First-principles data

zinc-blende ZnS (F-43m), -3% biaxial strain in the (001) plane by optB88-vdW -> volume 19.5 Å³ per atom [measured: unstrained ZnS (F-43m): volume 19.09 Å³/atom (diffraction)]
Sn2Ge (Fm-3m) by GGA-PBE -> volume 28.3 Å³ per atom